Calculated properties

ordered Sn₀.₅Ge₀.₅S₀.₅Se₀.₅ [No. 6], two-dimensional crystal, 4 layers thick by rVV10 (remark: doubtful) => CBM depth below vacuum 4.39 eV
intermetallic PbSn [No. 8] by PET-OMat-S (machine-learned potential) => average volume per atom 40.1 Å^3/atom
SrCuOS [No. 6], arsenic-for-sulfur substitution (next to 1 Cu), substituted fraction x = 1/8 by PET-OMat-S (machine-learned potential) => ΔE_sub 1.22 eV
Zr₃NbC₄ (zirconium niobium carbide) [No. 166], boron-for-carbon substitution (next to 6 Zr), substituted fraction x = 1/16 by PET-MAD-S 1.6 (machine-learned potential) => ΔE_sub 1.45 eV
PbSnI₆ (lead tin iodide) [No. 146] by LDA => m_e* 0.88 m_e
CoNiB (cobalt nickel boride) [No. 46], (010) face, 9.9-Å-thick slab by PBE => work function 4.25 eV
orthorhombic germanium monosulfide [No. 62], two-dimensional crystal, thickness 1 layer by PBE0@PBE => VBM depth below vacuum 5.66 eV [measured: GeS (orthorhombic layered, Pnma): ionisation energy = 5.74 eV (XPS)]
α-KH₂N by PBE => mean clamped-ion dielectric constant 2.648, orientationally averaged refractive index in the long-wavelength limit 1.627
ZrNbF₆ (zirconium niobium fluoride) [No. 225], neutral niobium vacancy, periodic cell with 32 atoms by r2SCAN (remark: doubtful) => DOS near E_F (about ±0.4 eV) 0.648 states/eV per atom
Ti₄CN [No. 65], tungsten-for-titanium substitution (next to 2 C and 1 N), substituted fraction x = 1/16 by PBEsol => a-axis lattice constant 6.988 Å, lattice parameter b 6.982 Å, unit cell dimension c 3.048 Å, avg. dopant–NN distance (3 neighbors) 2.080 Å, per-atom volume change ΔV/V_0 -0.341 %
La3Y3Nb2O14 [Pm] by r2SCAN => harmonic average of the effective mass of holes over crystal directions 1.984 m_e
1T-platinum diselenide, two-dimensional crystal, 2 layers thick by LDA+SOC => VBM depth below vacuum 5.02 eV
In₂AlPAs₂ [No. 8], neutral phosphorus-on-arsenic antisite (next to 2 Al and 2 In), periodic cell with 36 atoms by PBE0 => calculated largest gap near E_F 2.098 eV, calculated E_gap (HOMO-LUMO) 2.098 eV
Li₁₆Nb₂P₈O [No. 148] by PBEsol => average volume per atom 15.7 Å^3/atom
ordered PbS₀.₅Se₀.₅, two-dimensional crystal by HSE06 => calculated bandgap energy 2.00 eV
GaAlInH₉ (gallium aluminum indium hydride) [No. 156] by PBE => mass density 2.596 g cm⁻³, mean nearest-neighbour distance 1.761 Å, a-axis lattice constant 5.098 Å, unit cell dimension c 6.269 Å, mean nearest-neighbour (NN) distance of aluminum for a coordination number of 6 1.744 Å, mean nearest-neighbour (NN) distance of indium for a coordination number of 6 1.902 Å
ordered Hf₀.₆Zr₀.₄S₀.₆Se₁.₄ [No. 156], chlorine-for-sulfur substitution (site 3 of 3), substituted fraction x = 1/9 by r²SCAN+D3(BJ) => ΔE_sub 0.16 eV
BaSrLiReO₆ [No. 216] by PBE (remark: doubtful: the cell and its end members may not have kept one structure) => E_mix (ref. Ba₂LiReO₆ and Sr₂LiReO₆, both Fm-3m) 6.838 meV atom⁻¹
θ-Al2O3 [C2/m] by PBE0@PBE => calculated bandgap energy 7.00 eV [measured: band gap = 7.4 eV (θ)]
CuAu-I ordered In₀.₅Ga₀.₅As, germanium-for-indium substitution, substituted fraction x = 1/8 by PBEsol => ΔE_sub 0.96 eV
Ba3B6Ge2O16 [P-1] by PBEsol => formation energy from the elements -2.58 eV per atom
intermetallic PtAg₃ [No. 221] by PBEsol => average volume per atom 16.1 Å^3/atom
delta-Pd₂Al₃, neutral boron in an interstitial position, periodic cell with 30 atoms by r2SCAN => maximum host-atom displacement Δr_max 0.264 Å
ordered Cd₀.₅Zn₀.₅Se [No. 156], (11-20) face, 4.1-Å-thick slab by rev-vdW-DF2 => VBM depth below vacuum 6.13 eV